Computed values

- anti-Ruddlesden-Popper Ca4Sb2O (I4/mmm): PET-OMAD-S (machine-learned potential) bulk elastic modulus 51 GPa
- ScAsSe2Te, sheet: AM05 (remark: doubtful) electron affinity 4.28 eV
- Na2O (Pn-3m): optB88-vdW volume per atom 21.2 Å3/atom; vs experiment: Na2O (Fm-3m): volume 14.25 Å³/atom (diffraction)
- CoZnSiO4 (Imma): PBEsol computed lowest direct bandgap 0.718 eV
- GeSi2O6 (C222), at 6 GPa: PET-MAD-S 1.6 (machine-learned potential) volume per atom 13.8 Å3/atom
- Ge2N2O (Imm2), +3% uniaxial strain along [010], other dimensions held: PBE+D3 hole effective mass m_h* harmonically averaged over directions 1.413 m_0, E_strained − E_unstrained 6.283 meV atom⁻¹, tension-positive uniaxial stress 4.768 GPa
- W2MoO9 (P-3m1), +2.4% biaxial strain in the (11-20) plane: PBEsol a 5.451 Å, unit-cell parameter c 6.742 Å, ρ 5.944 g/cc, nearest-neighbor distance averaged over all atoms 1.889 Å, shortest O–neighbor distance in the first coordination shell 1.876 Å, distance from O to its farthest first-shell neighbor 2.005 Å
- Hf2ZrSe4Te2 (P3m1), +2% biaxial strain in the (0001) plane, other dimensions held: optB88-vdW density of states within about 0.2 eV of the Fermi energy 0.196 states/eV per atom
- sinoite (Si2N2O), at 8 GPa: SCAN volume per atom 11.1 Å3/atom; vs experiment: Si2N2O (Cmc21) at ambient pressure: volume 11.81 Å³/atom (diffraction)
- K3TaNb2O9 (Amm2): r2SCAN volume per atom 12.9 Å3/atom
- WAl (P-6m2): r2SCAN density of states within about 0.2 eV of the Fermi energy 0.556 states/eV per atom, mean carrier speed at the Fermi energy 6.708 10⁵ m/s
- CaPb9Co2 (P6/mmm): PET-OMat-S (machine-learned potential) (remark: without LO-TO splitting) highest phonon wavenumber at q = 0 (without LO–TO splitting) 163 1/cm
- Rb2Te (Fm-3m): LDA bulk elastic modulus 15 GPa
- PbSO4, ultrathin sheet, on the lattice of SnSO4: revPBE electron affinity 3.43 eV
- TiTa2NbCo8 (R3m), +1.6% uniaxial strain along [0001]: r2SCAN+rVV10 density of states within about 0.4 eV of the Fermi energy 1.088 states/eV per atom, spin polarization ratio near the Fermi energy 1.53 %, maximum site-projected spin moment 1.448 Bohr magnetons
- Fe2MnNi3B6 (Amm2): PBEsol net magnetic moment μ 0.18 μB per atom
- δ-NbN: r2SCAN volume per atom 10.7 Å3/atom; vs experiment: volume 10.47 Å³/atom (diffraction)
- rutile (TiO2): LDA volume per atom 10.1 Å3/atom; vs experiment: volume 10.41 Å³/atom (diffraction)
- TaNb3V2C3 (Cm): MACE-MPA-0 (machine-learned potential) (remark: without LO-TO splitting) highest phonon wavenumber at q = 0 (without LO–TO splitting) 607 1/cm
- ZrSnS2Se2, ultrathin sheet, +1.2% biaxial strain in its plane: WC WF 6.10 eV
- BiSbSeTe2 (C2/m), +3% biaxial strain in the (100) plane, other dimensions held: PBE+D3(BJ) E_strained − E_unstrained 15.49 meV atom⁻¹, direction-averaged in-plane stress σ_ip (positive for tension) 2.671 GPa
- ordered Zr0.25Ti0.75O2 (Immm), +1% biaxial strain in the (001) plane: rigid-ion Morse (force field) E_strained − E_unstrained 3.824 meV atom⁻¹, direction-averaged in-plane stress σ_ip (positive for tension) 5.418 GPa
- β-Ge3N4 (P63/m): PBEsol static k value 10.2; vs experiment: Ge3N4 (phase not stated): static permittivity 6.5 (film)
- zinc-blende InP (F-43m): PBEsol volume per atom 25.4 Å3/atom; vs experiment: volume 25.27 Å³/atom (diffraction)